| Crystal | Symmetry | Case | Method | Remark | Result | observed |
|---|---|---|---|---|---|---|
| GaInAgMg | Cm | - | MACE-MPA-0 (machine-learned potential) | - | volume per atom 21.8 Å³ per atom | - |
| Pt4Pd3Si | I4/mmm | +3.38% shear strain between [110] and [001] | PET-OMat-S (machine-learned potential) | without LO-TO splitting | highest optical phonon frequency at Γ 244 cm^-1 | - |
| CuIrW2 | Cmmm | - | optB88-vdW | - | formation energy from the elements 0.06 eV/atom | - |
| GeClBr | C2/m | - | r²SCAN+rVV10 | - | volume per atom 28.9 Å³ per atom | - |
| ordered Cd0.5Zn0.5S0.5Se0.5 | Pmm2 | - | AFQMC | - | E_coh 2.862 eV/atom | - |
| PbCa4Te5 | I4/mmm | sheared by +3.6% between the [100] and [001] axes | DFT-r2SCAN | - | strain energy 2.447 meV per atom; tangential stress 0.659 GPa | - |
| Cd3Pt2 | P-3m1 | - | PET-OMat-S (machine-learned potential) | - | frequency of the lowest Γ-point optical mode (negative values denote imaginary frequencies) 60.29 cm^-1 | - |
| ordered Ta0.5Nb0.5Au5 | C2/m | - | PET-OMat-S (machine-learned potential) | - | polycrystalline transverse sound velocity 1.299 km/s; Debye temperature ΘD from the average sound velocity 167.2 K | - |
| hexagonal CoMnGe | P6_3/mmc | +3% axial strain in the [11-20] direction | DFT-HSE06 | without LO-TO splitting | highest optical phonon frequency at Γ 272 cm^-1 | - |
| ordered Ga0.6Al0.4As0.2Sb0.8 | R3m | - | PET-OMAD-S (machine-learned potential) | - | K0 52 GPa | - |
| InCdAgSe3 | Cm | - | r²SCAN+D3(BJ)-ATM | doubtful: the gap is so narrow that the bands may be inverted | hole effective mass (harmonic mean over directions) 0.127 m_e | - |
| ordered In0.5Al0.5P | I-42d | - | DFT-HSE06 | - | theoretical smallest direct gap 2.350 eV | In0.5Al0.5P (alloy, F-43m): smallest direct gap = 2.69 eV (film, 5 K) |